Computed values

| compound | space group | case | method | remark | work function φ [eV] | experiment |
|---|---|---|---|---|---|---|
| (311)-oriented L12 TiPt3 surface | - | film 4.7 angstroms in thickness | r2SCAN+SOC | - | 4.88 | TiPt3 (Pm-3m): work function = 5.02 eV (single crystal, (111) face, ultraviolet photoelectron spectroscopy) |
| (11-20)-oriented BaSc2S3 surface | No. 164 | film 7.6 angstroms in thickness | r2SCAN+SOC | - | 2.22 | - |
| Co2PdNi2 | - | (10-11) surface slab, around 9 Å in thickness, indices relative to the ordered structure's axes | AM05 | - | 4.38 | - |
| (010)-oriented Ba2IrO3 surface | No. 71 | film 4.0 angstroms in thickness | r2SCAN+D3(BJ) | doubtful | 1.69 | - |
| (10-10)-oriented HgBi2 surface | No. 164 | film 7.8 angstroms in thickness | rVV10 | doubtful | 4.31 | - |
| (10-10)-oriented MgSc2Hf surface | No. 166 | film 9.2 angstroms in thickness | HSE06 hybrid DFT | - | 3.43 | - |
| HfNbSn2S8 | - | neutral Hf-on-Sn antisite defect (Hf_Sn) (site 1 of 2) in a sheet, 36-atom simulation cell | r2SCAN meta-GGA | - | 5.73 | - |
| Mn2Rh3Ge | P-3m1 | (11-20) surface, 4.2 Å film | r2SCAN meta-GGA | - | 4.60 | - |
| (001)-oriented LaBi2Sb2 surface | No. 63 | film 7.1 angstroms in thickness | DFT-LDA | - | 4.22 | - |
| (0001)-oriented CdSb2 surface | No. 164 | film 11.0 angstroms in thickness | DFT-LDA | - | 5.27 | - |
| (110)-oriented Ti2NiAu surface | No. 99 | film 11.1 angstroms in thickness | r2SCAN meta-GGA | - | 4.44 | - |
| (001)-oriented Co2PtNi8 surface | No. 12 | film 10.7 angstroms in thickness | BEEF-vdW | - | 4.50 | - |
| dihafnium sulfide (Hf2S) | No. 194 | (10-11) surface, film 8.4 angstroms in thickness | DFT (PBEsol) | - | 4.14 | - |
| (100)-oriented Cs3PtO4 surface | No. 139 | film 6.7 angstroms in thickness | SOGGA | - | 3.62 | - |
| (110)-oriented Nb3Rh surface | No. 225 | film 4.5 angstroms in thickness | DFT (PBEsol) | - | 4.39 | - |
| (100)-oriented FeIr2Ni8 surface | No. 12 | film 12.3 angstroms in thickness | HISS | doubtful: the run may have ended in a false, metastable or unconverged electronic or spin state | 4.48 | - |